formula & space group & system & functional & result & measured \\
\hline
CCrNTi & Pm, No. 6 & - & optB86b-vdW & near-Fermi-level density of states (DOS, window half-width ≈ 0.4 eV) 0.379 states/eV per atom; largest single-site spin moment (m_max) 1.949 μ_B & - \\
Ba2Mn5C4 & Fmm2 & - & PBE & average volume per atom 13.0 Å^3/atom & - \\
AgAl4Cu2Ni & Pmmm, No. 47 & biaxial ε_∥ = +1.5%, (001) plane & PBE & lattice parameter a 3.043 Å; b lattice parameter 5.943 Å; lattice parameter c 6.172 Å; density 5.974 g/cm³; mean nearest-neighbour distance 2.590 Å; min. Ag–1NN distance 2.707 Å & - \\
I2O6Zn & P21, No. 4 & biaxial ε_∥ = -0.75%, (001) plane & r2SCAN & maximum distance from O to its first-shell neighbors 2.096 Å; strain perpendicular to the (001) plane 0.537 % & - \\
Sn2Ge3SSe4 & Cm & - & PBEsol & ΔE_f -0.30 eV per atom & - \\
BiLaO3 & R3c, No. 161 & - & vdW-DF-C09 & average volume per atom 16.8 Å^3/atom & - \\
AgF & P63/mmc, No. 194 & - & PET-MAD-S 1.6 (machine-learned potential) & average volume per atom 17.9 Å^3/atom & AgF (Fm-3m): volume = 14.89 Å³/atom (diffraction) \\
double perovskite BiCl6Cs2Cu & Fm-3m, No. 225 & - & PET-MAD-S 1.6 (machine-learned potential) & ΔE_f -1.56 eV per atom & - \\
Ta2O5 & Pbam & -1.2% biaxial strain in the (010) plane & LDA & lattice parameter a 5.571 Å; b lattice parameter 11.79 Å; lattice parameter c 3.491 Å; density 6.403 g/cm³; mean nearest-neighbour distance 1.857 Å; min. Ta–1NN distance 1.818 Å & unstrained Ta2O5 (phase not stated): density = 7.8 g/cm³ \\
Ag5Ir5NaY & Cmm2, No. 35 & - & PBE+rVV10L & calculated band-gap energy 0.00 eV & - \\
Na2O6TaV & P4/mmm, No. 123 & - & PBE+U & ΔE_f -2.63 eV per atom & - \\
GeMnO4Tl & Pnma, No. 62 & - & PBE+U & average volume per atom 14.5 Å^3/atom & - \\
Cd2O5Zn3 & R3m, No. 160 & biaxial ε_∥ = -1.5%, (10-10) plane & PBE & average volume per atom 14.0 Å^3/atom & - \\
MgO5Zn4 & I-4m2, No. 119 & at 7.5 GPa & r2SCAN & relative volume change -4.533 % & - \\
S3Sb4SeTe2 & - & two-dimensional structure, +1.2% in-plane uniaxial strain perpendicular to the shortest lattice vector & PBEsol & strain energy per atom 0.729 meV/atom; σ_2D (uniaxial, tensile positive) 0.713 N/m & - \\
AuBiCl4 & Cmmm, No. 65 & - & HSE06@PBE & calculated band-gap energy 1.87 eV & - \\